Ba₂CrOsO₆ (space group P6̄m2) by HSE06 -> computed band gap 2.68 eV
CeNiAl₄ (space group Cmcm) by r2SCAN -> formation energy per atom -0.56 eV per atom
Mn₂ZnP₂ (space group P4̄m2) by r2SCAN -> formation energy per atom -0.45 eV per atom
Cs₂Co₂O₅ (space group C2/m) by r²SCAN+U -> maximum local magnetic moment 2.24 μB, saturation magnetisation μ_0M_s 0.45 T
CuCrF6 (space group P21/m) by r²SCAN+U -> average volume per atom 11.5 Å³/atom
VNiPd₂ (space group P4/mmm) by r2SCAN -> density 9.96 g/cm^3, formation energy with respect to competing phases 73 meV atom⁻¹, E_coh 4.57 eV per atom, total DOS at the Fermi energy 0.90 per eV per atom
BaYCo4O7 (space group Cm) by r²SCAN+U -> formation energy per atom -2.05 eV per atom
MnF₃ (manganese(III) fluoride) (space group C2/c), element: Mn by r²SCAN+U+V (U and V by linear response) -> largest atomic magnetic moment from r²SCAN+U+V 3.33 μB
NpPt2Ge2 (space group Cmce) by r2SCAN -> formation energy per atom -0.85 eV per atom
CrO₂H (chromium oxyhydroxide) (space group R3̄m) by r²SCAN+U -> average volume per atom 8.5 Å³/atom [lab value: CrO2H (Pmn21): volume 7.82 Å³/atom (diffraction)]
SrCoF₆ (space group R3̄m) by r²SCAN+U -> net magnetization 0.00 μ_B/atom
SrNi5GaP2 (space group Cmcm) by r2SCAN -> average volume per atom 14.0 Å³/atom